WSi (space group P2$_1$3) | HSE06 | minimum optical phonon frequency ω$_{min}$ at the Γ point (imaginary modes negative): 66.43 cm⁻¹
Zr$_4$CdGa (space group I422) | r2SCAN | volume: 21.4 A^3/atom
Ta$_2$MoAlN$_2$ (space group P4/nmm) | OFR2 | volume: 12.1 A^3/atom
CaZnOTe (space group P63mc) | PBEsol | volume: 20.9 A^3/atom
RbLi2Sb (space group Amm2) | HSE06 | computed direct band gap: 1.157 eV
CsLiSnCl6 (space group P312) | PBEsol+D3(BJ) (remark: doubtful) | m$_h$* (harmonic average over directions): 3.932 m_e
Sc$_2$AsSe (space group P4/mmm) | HSE06 | computed bandgap energy: 0.00 eV
Cd$_3$ZnSe$_4$ (space group R3m) | r²SCAN+SOC | computed direct band gap: 0.969 eV
Ca$_3$MgCu$_2$ (space group P4/mmm), (100) biaxial strain, ε = +1% | r2SCAN | computed bandgap energy: 0.00 eV
Mg$_3$Zn$_2$STe$_4$ (space group Cm) | HSE06 | computed bandgap energy: 2.61 eV
MgZnS$_2$ (space group R3m), (0001) in-plane biaxial strain of -4.5%, no out-of-plane cell relaxation | r2SCAN | strain-induced change in total energy: 47.82 meV/atom | half-trace of the in-plane stress tensor (compression negative): -8.712 GPa
ScPtAu (space group I4mm) | PBEsol (remark: without LO-TO splitting) | top zone-centre optical mode: 224 cm⁻¹
CaCdF4 (space group P4/mmm) | PBEsol | B$_0$: 98 GPa
LaYRu$_2$Si$_2$ (space group P4mm) | r2SCAN | electrical resistivity at 300 K: 79.2 μΩ cm
CeAu2Cd (space group Fm-3m) | TASK (remark: doubtful) | average Fermi velocity: 3.591 10⁵ m/s
Li$_2$H$_4$O$_2$BrI (space group Pmm2), -0.5% uniaxial deformation along [001] | LDA | minimum optical phonon frequency ω$_{min}$ at the Γ point (imaginary modes negative): 48.74 cm⁻¹ | mean electronic dielectric constant ε$_∞$: 3.411 | zero-frequency electronic refractive index (directional average): 1.847
Al$_2$B$_3$N$_5$ (space group I-4m2), at 2 gigapascals | r²SCAN+D4 | minimum optical phonon frequency ω$_{min}$ at the Γ point (imaginary modes negative): 222.9 cm⁻¹ | mean electronic dielectric constant ε$_∞$: 4.512 | zero-frequency electronic refractive index (directional average): 2.124 | birefringence n$_∥$ − n$_⊥$ relative to the optic axis: -0.014
La$_2$Sr$_2$S$_3$OCl$_2$ (space group Pm) | PBEsol (remark: doubtful) | m$_h$* (harmonic average over directions): 2.326 m_e
BaMoPO6 (space group P312) | rMS-RPBEl (remark: not the ground state) | net spin moment: 0.11 μ_B/atom
Y$_2$RuAl (space group P4/mmm) | HSE06 | computed bandgap energy: 0.00 eV
Sb$_2$SSe$_2$ (space group C2/m) | r²SCAN+D3(BJ) | volume: 26.1 A^3/atom
hafnon (HfSiO$_4$), -2% uniaxial deformation along [110] | PBEsol | volume: 10.7 A^3/atom; vs experimental value: unstrained HfSiO4 (I41/amd): volume 10.73 Å³/atom (diffraction)
MgGeSe3 (space group R-3) | BLYP | volume: 24.7 A^3/atom
Sc2HfAu (space group P4/mmm) | WC | DOS near E$_F$ (about ±0.2 eV): 1.109 states/eV per atom | average Fermi velocity: 2.818 10⁵ m/s
10H-SiC (space group P3m1), -1% uniaxial deformation along [0001] | r2SCAN | minimum optical phonon frequency ω$_{min}$ at the Γ point (imaginary modes negative): 94.54 cm⁻¹ | mean electronic dielectric constant ε$_∞$: 6.590 | zero-frequency electronic refractive index (directional average): 2.567 | birefringence n$_∥$ − n$_⊥$ relative to the optic axis: 0.029; vs experimental value: unstrained SiC (4H, P63mc): refractive index 2.712; unstrained SiC (moissanite, P63mc): size of the birefringence 0.043 (synthetic); unstrained SiC (phase not stated): electronic permittivity 6.7 (approximate)
In$_4$N$_3$As (space group Pm), cell parameters taken from In$_4$N$_3$P | GFN1-xTB (tight binding) | minimum optical phonon frequency ω$_{min}$ at the Γ point (imaginary modes negative): 21.67 cm⁻¹
CaO$_2$ (space group Pna2$_1$) | PET-OMat-S+D3(BJ) (machine-learned potential) | volume: 12.5 A^3/atom
Li$_2$CaThTe$_4$ (space group P2/m) | HSE06 | computed direct band gap: 1.563 eV | polycrystalline shear modulus in the Voigt-Reuss-Hill approximation: 16.79 GPa | Young's modulus E in the Hill approximation: 42.66 GPa | ν (Hill average): 0.270 | longitudinal wave velocity of the polycrystalline aggregate: 3.115 km/s | aggregate shear-wave velocity V$_S$: 1.748 km/s
SrLiO$_2$ (space group P4/mmm) | HSEsol+SOC | computed bandgap energy: 0.00 eV
Li3AsSe3S (space group Cm) | rev-vdW-DF2 (remark: doubtful) | m$_e$*: 0.89 m_e
CaAg$_2$GaS$_4$ (space group I-42m), cell parameters taken from SrAg$_2$GaS$_4$ | PBEsol | computed bandgap energy: 0.00 eV
MoWB (space group Cmcm), cell parameters taken from NbWB | r²SCAN+SOC | DOS near E$_F$ (about ±0.2 eV): 0.403 states/eV per atom